WAsI [P6̄m2], P = 4 GPa by SCAN -> theoretical bandgap 0.0 eV
Ba₂TiTaO₆ [P4/mmm], -1.2% equibiaxial strain in (100) by DFT-PBE -> theoretical bandgap 0.0 eV
YScGa₆N₈ [C2/m] by PBE0+D3(BJ) -> theoretical bandgap 1.7 eV
LaBiAl₂O₆ [R32] by r²SCANh -> theoretical bandgap 3.9 eV
LiBiSeTe [Pmn2₁] by GW (G₀W₀@PBE) -> theoretical bandgap 1.1 eV
InBAsSb [R3m] by vdW-DF-C09 -> theoretical bandgap 0.0 eV
GeO₂ [P6₄22], using the TiO₂ cell parameters by DFT-HSE06 -> theoretical bandgap 3.3 eV; vs measured: unstrained GeO2 (rutile, P42/mnm): band gap = 4.6 eV
LaCuHf₂O₆ [P4/mmm] by HSEsol -> theoretical bandgap 2.6 eV
wurtzite ZnO, ε_[11̄00] = +2%, uniaxial by HSE06@PBE -> theoretical bandgap 2.6 eV; vs measured: unstrained ZnO (P63mc): band gap = 3.2 eV (300 K)
PbSn2SSe2 [P-3m1] by RPBE (remark: doubtful: the gap is so narrow that the bands may be crossed or inverted) -> theoretical bandgap 0.1 eV
CdMgSn₂O₆ [R3] by r²SCAN+D3(BJ) -> theoretical bandgap 2.2 eV
rock-salt InN [Fm3̄m], using the ScN cell parameters by DFT-HSE06 -> theoretical bandgap 1.8 eV; vs measured: unstrained InN (phase not stated): band gap = 0.7 eV (typical value)
SiPd [P63/mmc] by revPBE -> theoretical bandgap 0.0 eV; vs measured: SiPd (B31, Pnma): band gap = 0 eV (a metal, no gap)
β-BiI, ε_[100] = +1.5%, uniaxial by HSE06@PBE -> theoretical bandgap 1.2 eV; vs measured: BiI (C2/m): band gap = 0.14 eV (ARPES on cleaved)
ZrSn₃Se₈ [P3̄m1], ε_[11̄00] = +3%, uniaxial by PBE+D3(BJ) -> theoretical bandgap 0.0 eV
Tl₂Sn₂H₅Br [P4/mmm], P = 1 GPa by DFT-r2SCAN -> theoretical bandgap 0.0 eV
NbBi₂O₆ [Pbca], P = 20 GPa by DFT (LDA) -> theoretical bandgap 0.0 eV
Hf₃SnO₈ [Pmm2] by HSE03 -> theoretical bandgap 4.2 eV
VPtS₂Se₂ [P3̄m1], -1.6% equibiaxial strain in (0001) by vdW-DF-cx -> theoretical bandgap 0.0 eV
HfTi₂VN₄ [P2/m], using the HfTi₂NbN₄ cell parameters by AM05 -> theoretical bandgap 0.0 eV
ScInAlGaO₆ [R3], -2.25% equibiaxial strain in (0001) by vdW-DF -> theoretical bandgap 3.5 eV
Ga₈Se₇S [P3m1] by HSE06@PBE -> theoretical bandgap 1.5 eV
K₂TaNbO₆ [P4mm] by optB88-vdW -> theoretical bandgap 1.5 eV; vs measured: KTa0.5Nb0.5O3 (alloy): band gap = 3.6 eV
Mn₆IrNiN₂ [P4/mmm], P = 10 GPa by DFT-PBEsol -> theoretical bandgap 0.0 eV
PbSnSe₂ [P4mm] by DFT (LDA) (remark: doubtful: the gap is so narrow that the bands may be crossed or inverted) -> theoretical bandgap 0.1 eV
AlBNP [P3m1], +2% equibiaxial strain in (0001) by HSE06@PBE -> theoretical bandgap 2.0 eV
Ga₃Al₂As₂Sb₃ [Imm2], strained +3.6% in shear between [001] and [010] by HSE06@PBE -> theoretical bandgap 0.9 eV
Hf₂Ti₃CN₄ [R3m], -3% equibiaxial strain in (0001), other strain components zero by DFT-r2SCAN -> theoretical bandgap 0.0 eV
Hg₄Ga₄SSe₇ [P3m1], P = 2 GPa by DFT-PBEsol -> theoretical bandgap 0.0 eV
L10 AuCu, P = 6 GPa by MS2 -> theoretical bandgap 0.0 eV
ScGaN2 [R-3m] by DFT-HSE06 -> theoretical bandgap 1.9 eV
Ta₂O₅ [I4/mmm] by HSE06@PBE -> theoretical bandgap 3.5 eV; vs measured: Ta2O5 (Amm2): band gap = 4.0 eV (powder, diffuse reflectance)